Volume: theory against experiment

Ag2PdP2O7 (C2/c)
- calculated, PET-OMat-S (machine-learned potential): 14.51 Å³/atom
- calculated, DFT-PBE: 14.44 Å³/atom
- calculated, DFT (r2SCAN): 13.86 Å³/atom
- calculated, r²SCAN+rVV10: 13.17 Å³/atom
- measured: 13.71 Å³/atom (293 K, diffraction)

C6H9ClINO (P21/c)
- calculated, r²SCAN+rVV10: 11.27 Å³/atom
- measured: 11.73 Å³/atom (200 K, diffraction)

Cu(NO3)2·6H2O (P-1)
- calculated, r²SCAN+U+rVV10: 8.21 Å³/atom
- calculated, r²SCAN+rVV10: 8.21 Å³/atom
- measured: 8.55 Å³/atom (93 K, diffraction)

SrZnSb2 (Pnma)
- calculated, DFT-PBEsol: 26.79 Å³/atom
- calculated, DFT-PBE: 28.48 Å³/atom
- calculated, PET-OMAD-S (machine-learned potential): 26.68 Å³/atom
- calculated, r²SCAN+rVV10: 27.6 Å³/atom
- calculated, DFT (r2SCAN): 28.19 Å³/atom
- measured: 28.08 Å³/atom (diffraction)

PrTe2Se (Cmcm)
- calculated, r²SCAN+rVV10: 29.43 Å³/atom
- calculated, optB86b-vdW: 29.31 Å³/atom
- measured: 28.49 Å³/atom (diffraction)
- measured: 28.43 Å³/atom (diffraction)

LiSH (Pmc21)
- calculated, DFT (LDA): 14.48 Å³/atom
- calculated, r²SCAN+rVV10: 15.39 Å³/atom
- calculated, DFT (r2SCAN): 15.71 Å³/atom
- calculated, PBE+D3(BJ): 14.86 Å³/atom
- calculated, DFT-PBE: 16.01 Å³/atom
- calculated, SevenNet-0 (machine-learned potential): 16.15 Å³/atom
- calculated, DFT-PBEsol: 15.18 Å³/atom
- calculated, WC: 15.3 Å³/atom
- measured: 15.81 Å³/atom (diffraction)

Tb4SiBr6 (Pbam)
- calculated, r²SCAN+rVV10: 33.29 Å³/atom
- measured: 33.25 Å³/atom (293 K, diffraction)

Rb3Li2GaMo4O16 (I-42d)
- calculated, r²SCAN+U: 16.02 Å³/atom
- calculated, DFT (r2SCAN): 15.99 Å³/atom
- measured: 16.09 Å³/atom (296 K, diffraction)

C8H16Cl2CuHg2N8 (P-1)
- calculated, r²SCAN+rVV10: 11.63 Å³/atom
- measured: 12.41 Å³/atom (293 K, diffraction)

C6H8N4 (Pna21)
- calculated, r²SCAN+rVV10: 8.04 Å³/atom
- calculated, DFT (r2SCAN): 8.58 Å³/atom
- measured: 8.45 Å³/atom (100 K, diffraction)

K4Al2Nb11O20F (I4/mmm)
- calculated, DFT (r2SCAN): 12.91 Å³/atom
- measured: 12.83 Å³/atom (diffraction)

C2H7N5O4 (P21/c)
- calculated, r²SCAN+rVV10: 8.56 Å³/atom
- measured: 9.01 Å³/atom (100 K, diffraction)